First-principles data

Ac1 La1 S2 Se2 Tl2 (#10); HSE06; theoretical band-gap energy: 2.57 eV
Ga1 Hf1 Mg1 Zn1 (#47), biaxially strained by +0.75% in the (010) plane; PBEsol; theoretical band-gap energy: 0.00 eV
Se2 Si1 (#72), 8 GPa; revPBE0; theoretical band-gap energy: 2.68 eV; vs measured: Se2 Si1 (phase not stated) at ambient pressure: band gap = 2.4 eV
rock salt CaSe; PBE0-1/3; theoretical band-gap energy: 4.22 eV; vs measured: band gap = 3.85 eV (NaCl structure, 2 K, indirect, X-Gamma)
Ba1 Pd2 Zn2 (#69); HSE06; theoretical band-gap energy: 0.00 eV
Ge3 Si2 Sn1 (#119), -2% uniaxial strain parallel to [001]; r2SCAN; theoretical band-gap energy: 0.34 eV
F5 Pd1 Rb2 (#123), biaxially strained by -1.2% in the (100) plane; PBEsol; theoretical band-gap energy: 0.00 eV
BaSr2CaS4 (P2/m); HSE06; theoretical band-gap energy: 3.29 eV
Al3 P1 Sb2 (#44), biaxially strained by +4.5% in the (001) plane; TASK; theoretical band-gap energy: 1.60 eV
rhombohedral Ba₂BiTaO₆; r²SCAN+rVV10; theoretical band-gap energy: 2.87 eV; vs measured: Ba2BiTaO6 (R-3): band gap = 3.2 eV (film, 40 nm, optical absorption)
Ir1 Ni3 Pt5 (#157); HSE06; theoretical band-gap energy: 0.00 eV
Ag1 Cl4 Cu3 (#121), biaxially strained by +1.6% in the (001) plane; evGW@r²SCAN; theoretical band-gap energy: 2.22 eV